First-principles data

[MACE-MPA-0 (machine-learned potential)] LaYS₂ (#123): bulk modulus B = 85 GPa
[DFT-PBEsol] Nb₂Pt (#140): bulk modulus B = 228 GPa
[DFT-PBEsol] Sr₃AsBi (#59): bulk modulus B = 34 GPa
[PET-OMat-S (machine-learned potential)] KNaZn₂Sb₂ (#164): bulk modulus B = 25 GPa
[Stillinger-Weber (force field)] ZnCdHg₂S₄ (#82): bulk modulus B = 66 GPa
[MACE-MPA-0 (machine-learned potential)] AgCuAl3 (I4mm): bulk modulus B = 92 GPa
[DFT-PBEsol] Co₂Cu₅Ni (#10): bulk modulus B = 191 GPa
[SevenNet-0 (machine-learned potential)] Ti₂RhAl₈ (#123): bulk modulus B = 106 GPa
[SevenNet-0 (machine-learned potential)] CsLiSO4 (F-43m): bulk modulus B = 37 GPa
[PET-OMAD-S+D3(BJ) (machine-learned potential)] Sn₄ZrS₄Se₆ (#156): bulk modulus B = 44 GPa
[HISS] LiNbO3-type MgTiO₃ (#161): bulk modulus B = 192 GPa; vs measured: MgTiO3 (R-3): bulk modulus 161 GPa (single crystal, high-pressure single-crystal X-ray diffraction)
[DFT-PBEsol] YAl₃ (#166): bulk modulus B = 82 GPa
[MACE-MPA-0 (machine-learned potential)] MgLaNO (#26): bulk modulus B = 86 GPa
[SG4] MgHgTe₂ (#12): bulk modulus B = 24 GPa
[DFT-PBEsol] WPdSi₂ (#123): bulk modulus B = 206 GPa
[DFT-HSE06] SrCa₂Zn₃ (#123): bulk modulus B = 29 GPa
[DFT-PBEsol] CaScCu2Ga2 (P-3m1): bulk modulus B = 72 GPa
[DFT-PBEsol] Ba2PdPtGe6 (Amm2): bulk modulus B = 83 GPa
[SevenNet-l3i5 (machine-learned potential)] NaKSeO4 (I-4): bulk modulus B = 23 GPa
[revPBE0] CdB₂GeO₆ (#148): bulk modulus B = 154 GPa
[DFT (LDA)] RbKNa₄H₆ (#12): bulk modulus B = 20 GPa
[DFT-r2SCAN] LaFeCoP₂ (#119): bulk modulus B = 135 GPa
[MACE-MPA-0 (machine-learned potential)] SrTiIrGa (#216): bulk modulus B = 117 GPa
[DFT-PBEsol] Ag₂GaBSSe₃ (#1): bulk modulus B = 66 GPa